As measured, AlAs (F-43m) has a band gap of 2.17 eV (indirect, approximate). r²SCAN gives zinc-blende AlAs a theoretical band-gap energy of 1.82 eV.

HSE06 predicts that ordered SnS0.5Te0.5 (R-3m, No. 166) (remark: doubtful: the step to a band edge, which was taken from another method's bands, may not hold here) has a theoretical band-gap energy of 0.00 eV.

Measurements on AgInS2 (I-42d) find a band gap of 1.87 eV (chalcopyrite, 300 K). HSE06@PBE gives tetragonal AgInS2 a theoretical band-gap energy of 1.32 eV.

HSE06@PBE gives GaAl2InO6 (Pm, No. 6) a theoretical band-gap energy of 4.22 eV.

Experimentally, GaAlO3 (alloy, R-3c) has a band gap of 6.45 eV (film, XPS energy-loss onset). PBEsol predicts that the (100) surface of monoclinic GaAlO3 (C2/m) (11.8 Å film) has a theoretical band-gap energy of 3.24 eV.

PBE predicts that the (010) surface of TiVWN3 (Amm2) (4.3 Å film) has a theoretical band-gap energy of 0.00 eV.

Experiment gives GaS (3-layer polytype, R-3m) a band gap of 2.55 eV (film, room-temperature photoluminescence). LDA (VWN) gives GaS (R-3m, No. 166) a theoretical band-gap energy of 1.24 eV.

In the lab, bulk GeO2 (rutile, P42/mnm) shows a band gap of 4.68 eV. HSE06@PBE gives the rutile GeO2(101) surface (P4_2/mnm, No. 136) (7.3 Å slab) a theoretical band-gap energy of 3.78 eV.

In experiments on bulk Cu2GeS3 (Cc), the band gap is 1.59 eV (exciton photoluminescence). HSEsol gives the (010) surface of monoclinic Cu2GeS3 (Cc) (5.6 Å film) a theoretical band-gap energy of 0.72 eV.

LDA gives the (110) surface of Fe3Ni (Fm-3m) (7.9 Å film) a theoretical band-gap energy of 0.00 eV.

LDA gives the InGa5As6(010) surface (Cm, No. 8) (6.1 Å slab) a theoretical band-gap energy of 0.20 eV.

PBEsol gives Ta2Nb2V2C5N (Pm) a theoretical band-gap energy of 0.00 eV.

HSE06@PBE gives a freestanding sheet of ordered SnS1.5Se0.5 (Cm, No. 8) (1L) a theoretical band-gap energy of 1.78 eV.

Experiment gives SnO (P4/nmm) an optical gap of 4.2 eV (nanostructure, 1 layer, electron energy-loss onset). vdW-DF-cx gives a freestanding sheet of α-SnO (P4/nmm, No. 129) (1L) a theoretical band-gap energy of 3.01 eV.

r²SCAN gives PdPtS2 (I4122) a theoretical band-gap energy of 0.16 eV.

r²SCAN gives Ga3AlSbPAs2 (Pm, No. 6) a theoretical band-gap energy of 0.80 eV.

Measurements on LaPtIn (P-62m) find a band gap of 0 eV (a metal, no gap). TPSS gives LaPtIn (P-62m) a theoretical band-gap energy of 0.00 eV.

HSE06@PBE gives Zn6SeSTe4 (C2) a theoretical band-gap energy of 2.00 eV.

rev-vdW-DF2 predicts that NbW3Se2S6 (Pm, No. 6) has a theoretical band-gap energy of 0.00 eV.

r2SCAN+rVV10 gives BiSbSTe2 (R3m, No. 160) a theoretical band-gap energy of 0.42 eV.

Experiment gives SrSnO3 (Pnma) a band gap of 3.9 eV (powder, 295 K, UV-Vis-NIR reflectance). LDA predicts that cubic SrSnO3 has a theoretical band-gap energy of 0.82 eV.

HSEsol predicts that W2MoSi6 (C222, No. 21) has a theoretical band-gap energy of 0.32 eV.

WC predicts that CsK2RbN2O16Br2 (C222, No. 21) has a theoretical band-gap energy of 0.00 eV.

Experiment gives bulk LiGaS2 (orthorhombic Pna21) a band gap of 4.15 eV (single crystal, optical absorption). PBEsol gives the LiGaS2(100) surface (Pmn2_1, No. 31) (5.7 Å slab) a theoretical band-gap energy of 2.20 eV.